First-principles data

DFT (PBEsol) predicts that HfNbNi2 in P4/mmm (at 6 GPa) has a relative volume variation of -2.980 %.
DFT (PBEsol) predicts that SnSi11 in Cm ((001) in-plane biaxial strain of +3%, no out-of-plane cell relaxation) has a total energy per atom referenced to zero strain of 22.77 meV per atom and an avg. in-plane stress (+ = tension) of 5.423 GPa.
DFT (PBEsol) gives B2NP in P3m1 (-1% axial strain in the [1-100] direction) an a-axis lattice constant of 2.856 Å, a c of 4.857 Å, a density of 3.205 g/cm³, an average nearest-neighbour interatomic distance of 1.681 Å, a d_min(P–first shell) of 1.837 Å and a maximum first-shell P–neighbour separation r_max of 1.975 Å.
GW (G0W0@PBE) gives WSSe in Pm (under biaxial strain of -3.6% in the (001) plane) a theoretical direct band gap of 1.333 eV. As measured, WSSe (alloy, P63/mmc) has an optical gap of 1.77 eV (1 layer, micro-photoluminescence peak).
DFT (PBEsol) gives Cd3TeO6 in P2_1/c (under biaxial strain of -1.5% in the (010) plane) a maximum first-shell O–neighbour separation r_max of 1.959 Å and a strain perpendicular to the (010) plane of 1.435 %.
DFT (PBEsol) predicts that monoclinic WO3 in P2_1/c (-1% axial strain in the [010] direction) has a theoretical direct band gap of 1.404 eV. In the lab, unstrained WO3 (P21/c) shows a smallest direct gap of 3.5 eV (direct optical gap, photoelectrochemical).
SevenNet-l3i5 (machine-learned potential) gives Sn2ScTaO6 in Fm-3m a volume per atom of 13.6 Å3/atom.
PBE+rVV10L predicts that AlNbO4 in Pmn2_1 has a theoretical direct band gap of 2.489 eV.
r2SCAN meta-GGA predicts that K2NaAlF6 in Fm-3m has a wavenumber of the lowest-lying optical phonon at the Brillouin zone centre (negative if imaginary) of 63.88 cm-1, a ⟨ε∞⟩ of 1.946, an orientationally averaged refractive index in the long-wavelength limit of 1.395 and a linear birefringence (e-ray index minus o-ray index) of 0.000. Measurements on it find a refractive index of 1.376 (at 589 nm).
rev-vdW-DF2 gives FeZnTe2 in P-4m2 (+3.6% axial strain in the [110] direction) (remark: doubtful) a D(E) averaged from about 0.4 eV below to about 0.4 eV above EF of 0.801 states/eV per atom.
DFT (PBE) gives LaYSc2O6 in Pm an effective mass of electrons of 1.14 m_e.
SevenNet-0 (machine-learned potential) predicts that Fe2Co4InGe in R-3m has a volume per atom of 12.5 Å3/atom.
DFT (PBEsol) gives dhcp Co a magnetic moment per atom of 1.61 μ_B/atom. Experiment gives Co (phase not stated) a saturation moment per atom of 1.72 μB (saturation, low temperature).
DFT (PBE) gives SnZnO2 in P4/mmm a density of 6.507 g/cm³, an average nearest-neighbour interatomic distance of 2.364 Å, an a-axis lattice constant of 3.415 Å, a c of 4.727 Å and an average distance from the Sn site to its 6 nearest neighbors of 2.398 Å.
DFT (PBE) predicts that a 2D slab of HfS2 (biaxial strain ε∥ = +3%) has a theoretical band-gap energy of 1.64 eV.
rev-vdW-DF2 predicts that CdI2-type FeI2 (under biaxial strain of +3% in the (0001) plane) has a volume per atom of 31.2 Å3/atom.